Simulation summary

| Crystal | Symmetry | Functional | Remark | Result | experimental value |
|---|---|---|---|---|---|
| antifluorite K2O | Fm-3m | r2SCAN0 | - | lattice constant a 6.330 Å | a = 6.449 Å (antifluorite) |
| L12 Zr3Al | - | PBEsol | - | lattice constant a 4.329 Å | a = 4.372 Å (Cu3Au type) |
| La3LuSe6 | Pnnm | SCAN | - | lattice constant a 14.734 Å; lattice parameter b 17.725 Å; length of lattice vector c 4.177 Å | a = 14.62, b = 17.574, c = 4.154 Å (193 K, diffraction, on the paper's own axes) |
| cerium nitride CeN | Fm-3m, no. 225 | optB86b-vdW | - | lattice constant a 5.030 Å | a = 5.01 Å (NaCl type) |
| B2 LuPd | - | HSE06+D3 | - | lattice constant a 3.378 Å | a = 3.422 Å (diffraction) |
| cubic Co3O4 | - | LDA | - | lattice constant a 7.890 Å | a = 8.084 Å (spinel) |
| Ba2HgS5 | Pnma | BEEF-vdW | - | lattice constant a 12.328 Å; lattice parameter b 8.857 Å; length of lattice vector c 8.547 Å | a = 12.19, b = 8.677, c = 8.371 Å (293 K, diffraction, on the paper's own axes) |
| CdI2-type CoBr2 | - | HSE06+D3 | D3 may have made this false | lattice constant a 3.716 Å; length of lattice vector c 5.997 Å | a = 3.728 Å (CdI2 type) |